Simulation summary

According to revPBE, Ba₂BiPbS₆ (C2/m) has an average volume per atom of 29.6 Å³ per atom.
At the PET-OMat-S (machine-learned potential) level, vacancy-ordered double perovskite Cs₂SnCl₆ shows an average volume per atom of 34.6 Å³ per atom. Experimentally, it has a volume of 30.77 Å³/atom (diffraction).
According to PBE, TaW (Cmm2) has an average volume per atom of 17.1 Å³ per atom.
At the LDA level, ZnCdAl (P4mm) shows an average volume per atom of 17.2 Å³ per atom.
At the PBEsol level, BaCoSO (Cmcm) (+0.75% uniaxial strain along [010]) shows an average volume per atom of 18.4 Å³ per atom.
At the PBE level, NiAu2InSn (P3m1) (at 4.5 GPa) shows an average volume per atom of 19.6 Å³ per atom.
According to SevenNet-0 (machine-learned potential), ordered Ga₀.₅Al₀.₅P (Cm) (-1.5% uniaxial strain along [010]) has an average volume per atom of 20.8 Å³ per atom.
According to PET-OMAD-S+D3(BJ) (machine-learned potential), Hf4S7Se (Pm) has an average volume per atom of 20.9 Å³ per atom.
According to PBE, In₂Al₃NAs₄ (R3m) has an average volume per atom of 23.2 Å³ per atom.
According to CHGNet 0.3.0 (machine-learned potential), ordered Ga₀.₅Al₀.₅N (P3m1) (-0.5% biaxial strain in the (0001) plane) has an average volume per atom of 11.1 Å³ per atom.
According to PBEsol, In3GaAl2N6 (P3m1) (P3m1 order with 25% unlike pairs) has an average volume per atom of 13.1 Å³ per atom.
According to MACE-MPA-0 (machine-learned potential), RbLaIrO4 (I4mm) (+2% biaxial strain in the (100) plane) has an average volume per atom of 15.0 Å³ per atom.
At the PBE+D3(BJ) level, NbS₂ (P3̄m1) (+3% biaxial strain in the (0001) plane) shows an average volume per atom of 19.0 Å³ per atom.
At the rVV10 level, AlBN₂ (Pmm2) shows an average volume per atom of 11.3 Å³ per atom.
At the PBE level, MgZn5O6 (R3) (at 2 GPa) shows an average volume per atom of 12.1 Å³ per atom.
According to MACE-MPA-0 (machine-learned potential), In₂NBr (R3m) (at 1 GPa) has an average volume per atom of 24.5 Å³ per atom.